When V3TiC2P2 (#156) is calculated with MACE-MPA-0 (machine-learned potential), the volume is 11.3 Å³/atom. In the lab, Ba2CaWO6 (I4/m) shows a volume of 14.76 Å³/atom (diffraction). When barium calcium tungstate (#12) is calculated with HISS+SOC, the volume is 14.6 Å³/atom. We ran r2SCAN+rVV10 on Cd5HgSe4Te2 (P3m1) and found that its volume is 30.6 Å³/atom. When Zr2ScN3 (#12) is calculated with HSE06, the volume is 11.7 Å³/atom. When TaTi3Se6Te2 (#10) is calculated with rVV10, the volume is 24.0 Å³/atom. Experiment gives WS2 (R3m) at ambient pressure a volume of 17.74 Å³/atom (diffraction). We ran GFN1-xTB (tight binding) on 3R-tungsten disulfide (#160) (under an applied pressure of 6 GPa) and found that its volume is 15.7 Å³/atom. In experiments on KLaTe2 (R-3m), the volume is 38.36 Å³/atom (diffraction). When KLaTe2 (R3m) is calculated with PET-MAD-S 1.6 (machine-learned potential), the volume is 39.6 Å³/atom. When Lu2Cu2STe3 (#5) is calculated with r2SCAN, the volume is 24.9 Å³/atom. We ran SevenNet-0 (machine-learned potential) on ZnSc2GeO6 (#148) and found that its volume is 11.2 Å³/atom. When ZnCuBa2 (#160) is calculated with r2SCAN+D3(BJ), the volume is 36.8 Å³/atom. When Sr3Ba3S2Se4 (#5) is calculated with MACE-MPA-0+D3(BJ) (machine-learned potential), the volume is 32.0 Å³/atom. When In3GaP3As (Amm2) is calculated with HSE06, the volume is 25.0 Å³/atom. We ran PBEsol on PtNi (#166) and found that its volume is 13.1 Å³/atom. When Cs2PdTe2 (Immm) is calculated with mBEEF, the volume is 40.0 Å³/atom. We ran HSE06 on TaRu5 (P4/mmm) and found that its volume is 14.1 Å³/atom. We ran PBEsol on Cd4ZnSSeTe3 (#8) and found that its volume is 29.4 Å³/atom.